First-principles data

PBEsol run on tetragonal AgGaS₂, +1.6% biaxial strain in (100), no Poisson relaxation finished: hole effective mass m_h* harmonically averaged over directions = 0.345 mₑ, strain energy E_s = 4.560 meV per atom, ⟨σ_∥⟩ (tension positive) = 2.265 GPa
SCAN+rVV10 run on MnP-type VS, uniaxial strain ∥ [100]: +0.8% finished: calculated VBM–CBM gap = 0.00 eV
PBEsol run on PbAg₂GeO₄ (I222, orthorhombic) finished: ΔH_f = -0.95 eV/atom
optPBE-vdW run on Cu2ZnSiTe2Se2 (Fmm2), at 8 GPa finished: calculated minimum direct band gap = 0.306 eV
r²SCAN+rVV10+SOC run on BaAl₂Ga₂O₇ (P6₃/m, hexagonal), at p = 1.5 GPa finished: cell volume per atom = 12.0 Å³/atom
PBEsol run on PtVGeSi (P4mm, tetragonal) finished: ΔH_f = -0.35 eV/atom
N12-SX run on HfTiSSe₃ (Pm, monoclinic), +4.5% [010]/[100] shear strain finished: calculated minimum direct band gap = 0.718 eV
PBEsol run on Zr₃TiIn₂C₂ (P3m1, trigonal) finished: calculated VBM–CBM gap = 0.00 eV
RPA@r²SCAN run on HgSnS₂ (Amm2, orthorhombic) finished: ΔH_f = -0.24 eV/atom
r²SCAN run on Cs3K2AuSb2 (R-3m) finished: hole effective mass m_h* harmonically averaged over directions = 0.972 mₑ
PET-OMat-S (machine-learned potential) run on WRu₄Ag₃ (I4/mmm, tetragonal) finished: cell volume per atom = 15.4 Å³/atom
BEEF-vdW run on C₂N₄O₄Te₃ (C2/c, monoclinic) finished: calculated VBM–CBM gap = 0.74 eV
PET-OMat-S (machine-learned potential) run on ZrCo₂Sb (P6₃/mmc, hexagonal) finished: lowest zone-centre optic mode frequency (negative when imaginary) = 86.34 cm-1
r²SCAN run on B₄NP₂Sb (P3m1, trigonal) finished: cell volume per atom = 11.9 Å³/atom
SevenNet-l3i5 (machine-learned potential) run on 51R-SiC (R3m, rhombohedral) finished: cell volume per atom = 10.5 Å³/atom [measured: volume 10.34 Å³/atom (51-layer polytype, diffraction)]
PBEsol run on SrNb2O6 (Pmma) finished: hole effective mass m_h* harmonically averaged over directions = 2.197 mₑ, median ħω of optical transitions = 5.767 eV
PBEsol run on MnSb₄ (Fmmm, orthorhombic) finished: mass density = 6.933 g/cm³, avg. NN distance r_NN = 2.749 angstrom, unit-cell parameter a = 6.305 angstrom, unit-cell edge length b = 6.393 angstrom, cell parameter along the c axis = 12.88 angstrom, average of the 8 shortest interatomic distances from the Sb site = 3.080 angstrom
AM05 run on ZnGa₃ (P4/mmm, tetragonal), uniaxial strain ∥ [110]: +1% finished: density of states within about 0.2 eV of the Fermi energy = 0.398 states/eV per atom, Fermi velocity averaged over the Fermi surface = 11.82 10⁵ m/s
PBEsol run on Ta₂MnPd₉ (P4/mmm, tetragonal) finished: magnetic moment per atom = 0.42 μB/atom
HSE06 run on TaPtSi (Pnma), +1.5% biaxial strain in the (001) plane finished: density of states within about 0.4 eV of the Fermi energy = 0.383 states/eV per atom, strain energy E_s = 7.196 meV per atom, ⟨σ_∥⟩ (tension positive) = 5.233 GPa
HISS run on Ti₆IrBi (Pm3̄, cubic), at p = 1.5 GPa finished: cell volume per atom = 16.5 Å³/atom
DD-RSH-CAM run on BaMgSeSO₈ (R3, rhombohedral), at p = 5 GPa finished: calculated VBM–CBM gap = 9.31 eV
r²SCAN run on CaPd₄O₈ (R3̄m, rhombohedral), at the lattice parameters of BaPd₄O₈ finished: calculated VBM–CBM gap = 0.00 eV
HSEsol run on S (C2221) finished: m_e* = 0.67 mₑ
HSE06 run on titanite-type CaGe₂O₅ (C2/c, monoclinic), at p = 12 GPa finished: strong-absorption onset (α = 10 μm⁻¹) = 6.502 eV, reflectivity R(λ = 589 nm) = 8.431 %, n(589 nm) = 1.818, extinction coefficient κ (λ = 589 nm) = 0.000, n(193 nm) = 2.124, extinction coefficient κ (λ = 193 nm) = 0.145
HSE06 run on NbCo₃B₂ (P6/mmm, hexagonal) finished: lowest zone-centre optic mode frequency (negative when imaginary) = 119.7 cm-1
GW (G0W0 from LDA) run on RbLiSe (P4/nmm, tetragonal) finished: calculated minimum direct band gap = 3.782 eV
rigid-ion Morse (force field) run on 3R-CuAlO₂, uniaxial strain ∥ [0001]: -2% finished: cell volume per atom = 9.7 Å³/atom [measured: unstrained CuAlO2 (R-3m): volume 10.04 Å³/atom (diffraction)]
MS0 run on UPtIn (P6̄2m, hexagonal), biaxial ε_∥ = +4.5%, (101̄0) plane finished: density of states within about 0.2 eV of the Fermi energy = 1.207 states/eV per atom, spin polarisation in the vicinity of the Fermi level = 54.01 %, highest spin magnetic moment among all atomic sites = 2.397 μ_B
r²SCAN run on CoNi5S8 (F-43m) finished: density of states within about 0.4 eV of the Fermi energy = 0.545 states/eV per atom
PBEsol run on SrCaIrGaO₆ (Cm, monoclinic) finished: highest spin magnetic moment among all atomic sites = 0.895 μ_B
PET-OMat-S (machine-learned potential) run on WMo₂Ni₂ (I4mm, tetragonal) finished: elastic stiffness constant C44 = 81.80 GPa, ν_H = 0.332, polycrystalline P-wave velocity = 5.477 km s⁻¹, transverse acoustic velocity v_T in polycrystalline form = 2.746 km s⁻¹, θ_D from the mean sound velocity = 381.9 K